DFT results

Sr2CaSnTe2Se2 (P2/m, No. 10) by mTASK => computed VBM–CBM gap 2.80 eV
ScAg2Zn (Fm-3m, No. 225) by TM => computed VBM–CBM gap 0.00 eV
InGa2N3 (I-4m2, No. 119), -1.5% [001] uniaxial strain by SCAN+rVV10 => computed VBM–CBM gap 1.01 eV
HfZr4S3Se7 (P3m1, No. 156) by r2SCAN+rVV10 => computed VBM–CBM gap 0.63 eV
Hf6CuAg5 (Cmm2, No. 35) by N12 => computed VBM–CBM gap 0.00 eV
Cd9InSb2 (P-3m1, No. 164) by DFT-HSE06 => computed VBM–CBM gap 0.00 eV
BeAg2GeTe3Se (P1, No. 1), +3% equibiaxial strain in (001), other strain components zero by DD-RSH-CAM => computed VBM–CBM gap 1.28 eV
K2NaI2Br (Immm, No. 71) by DFT-PBEsol => computed VBM–CBM gap 3.82 eV
KBa2BiO (P4/mmm, No. 123), lattice parameters set to KBa2SbO values by DFT-HSE06 => computed VBM–CBM gap 0.72 eV
MgCd4Se5 (R3m, No. 160), (0001) in-plane biaxial strain of -1.2% by HISS => computed VBM–CBM gap 2.14 eV
Mn2SnNi9 (P-3m1) by PBEsol+SOC => computed VBM–CBM gap 0.00 eV
Al3PSb2 (I-4m2, No. 119), (001) in-plane biaxial strain of -3% by GLLB-SC => computed VBM–CBM gap 1.45 eV
Mg2CdZnSe4 (P3m1, No. 156) by B1WC => computed VBM–CBM gap 2.24 eV
Ca3MgO (Pm-3m) by AM05 => computed VBM–CBM gap 0.00 eV
yttrium niobate (P2/c, No. 13), pressure: 7.5 GPa by rev-vdW-DF2 => computed VBM–CBM gap 3.35 eV; vs observed: YNbO4 (C2/c) at ambient pressure: band gap 4.4 eV (transmittance)
PbHgSnS3 (P3m1) by vdW-DF-cx (remark: doubtful: so small a gap may close between the k-points) => computed VBM–CBM gap 0.06 eV
TiPd2Sn (P4/mmm, No. 123) by DFT-PBEsol => computed VBM–CBM gap 0.00 eV
Co2AlSi2 (P-3m1, No. 164), (10-10) in-plane biaxial strain of +0.75% by DFT-PBEsol => computed VBM–CBM gap 0.00 eV
Al3BN2P2 (P-4m2, No. 115) by PBEsol+D3(BJ) => computed VBM–CBM gap 0.25 eV
TaNb2N (Cmmm), on the lattice of TaCr2N by DFT-HSE06 => computed VBM–CBM gap 0.00 eV
FeRuRhGe (F-43m, No. 216) by HSE12 => computed VBM–CBM gap 0.00 eV
Ti6Ga2C (P4/mmm) by DFT-HSE06 => computed VBM–CBM gap 0.00 eV
alpha-MgCl2 (R-3m) by rVV10 => computed VBM–CBM gap 5.15 eV; vs observed: band gap 9.2 eV
MgAs2O6 (P-31m), -0.8% uniaxial strain along [11-20] by DFT-r2SCAN => computed VBM–CBM gap 4.12 eV